Static dielectric constant, by material and method

layered Li2MnO3
- calculated, r2SCAN+U and HSE06: 16
- expt.: 11.9 (ceramic, microwave, sintered with barium copper borate aid at 930 C)

(NH4)6Sb4(SO4)3F12 (P3)
- calculated, DFT (LDA): 9.01
- calculated, hybrid DFT (HSE06): 9.87
- calculated, DFT (r2SCAN): 9.2
- calculated, r2SCAN+D3: 8.06
- calculated, DFT (PBEsol): 9.91
- expt.: 7.6 (single crystal, along a, independent of temperature)

2H-WSe2 (P63/mmc)
- calculated, r2SCAN+rVV10: 11.9
- calculated, PBE+D3(BJ): 13.28
- calculated, r2SCAN+D3(BJ): 11.95
- calculated, DFT (r2SCAN): 11.1
- calculated, DFT (LDA): 13.12
- expt.: 9 (along c)
- expt.: 16 (in the basal plane)

orthopyroxene MgGeO3
- calculated, hybrid DFT (HSE06): 7.7
- calculated, DFT (r2SCAN): 7.76
- expt.: 6.8 (polycrystal, microwave dielectric measurement)

rutile GeO2
- calculated, DFT (LDA): 12.9
- calculated, DFT (PBEsol): 13.94
- calculated, r2SCANh: 12.4
- calculated, DFT (r2SCAN): 12.9
- calculated, hybrid DFT (HSE06): 12.9
- expt.: 14.5 (single crystal, in the basal plane, infrared reflectance)

rock-salt LiCl
- calculated, DFT (PBE): 15.18
- calculated, hybrid DFT (HSE06): 14.5
- calculated, DFT (LDA): 10.35
- calculated, DFT (PBEsol): 11.39
- calculated, PBE0: 14.2
- expt.: 11 (single crystal, 293 K, at 1 MHz)
- expt.: 11.1
- expt.: 11.05 (static)
- expt.: 11.95 (tabulated)

α-cristobalite SiO2 (P43212)
- calculated, DFT (PBE): 3.996
- calculated, DFT (LDA): 4.114
- calculated, DFT (PBEsol): 4.012
- expt.: 3.81 (cristobalite, ceramic, microwave frequency)

Ca3WO6 (P21/c)
- calculated, DFT (PBEsol): 26.66
- calculated, DFT (r2SCAN): 23.9
- calculated, r2SCANh: 23.4
- calculated, hybrid DFT (HSE06): 26.4
- expt.: 15.3 (polycrystal, microwave dielectric measurement)

monoclinic KO3Cl (P21/m)
- calculated, hybrid DFT (HSE06): 5.2
- calculated, DFT (PBEsol): 5.102
- calculated, RPBE: 6.85
- calculated, r2SCAN+D4: 4.428
- expt.: 5.1 (295 K, dielectric measurement at 2 MHz)
- expt.: 5.05 (291 K, at 63 MHz, powder value converted to compact solid, high-frequency powder measurement)

NH3 (P213)
- calculated, r2SCAN and r2SCAN+rVV10: 3.4
- expt.: 4.01 (solid, 183 K)

celestine (SrSO4) (Pnma)
- calculated, r2SCAN+rVV10: 15.1
- calculated, r2SCAN0: 15.8
- calculated, DFT (r2SCAN): 15.5
- expt.: 8.3 (celestine, single crystal, principal axis 3)

brookite (TiO2)
- calculated, DFT (r2SCAN): 61.52
- calculated, DFT (PBEsol): 64.34
- calculated, r2SCANh: 58.4
- calculated, hybrid DFT (HSE06): 60.7
- calculated, r2SCAN+D3(BJ)-ATM: 59.18
- expt.: 80 (brookite, natural mineral sample)
- expt.: 78 (brookite, 298 K, at 1 MHz)

half-Heusler LiZnAs (F-43m)
- calculated, hybrid DFT (HSE06): 15.8
- calculated, DFT (r2SCAN): 15.9
- expt.: 10 (zincblende)

cubic Y2O3 (Ia-3)
- calculated, r2SCANh: 12.3
- calculated, DFT (r2SCAN): 12.8
- expt.: 15 (gate dielectric)

hedenbergite (CaFeSi2O6)
- calculated, hybrid DFT (HSE06): 9.25
- calculated, DFT (PBEsol): 11.2
- calculated, HSEsol: 9.25
- calculated, revPBE: 11
- calculated, PBE0: 9.2
- expt.: 8.99 (hedenbergite, diopside type)
- expt.: 9 (hedenbergite)

spinel CdCr2Se4
- calculated, PBE0: 11
- calculated, hybrid DFT (HSE06): 11.2
- calculated, DFT (PBE): 15.3
- calculated, B3LYP: 11.9
- calculated, r2SCAN+rVV10, with HSE06's ε∞: 11.2
- expt.: 10.28 (spinel, 300 K)
- expt.: 10.27 (spinel, 79 K)
- expt.: 14.2 (spinel, 295 K)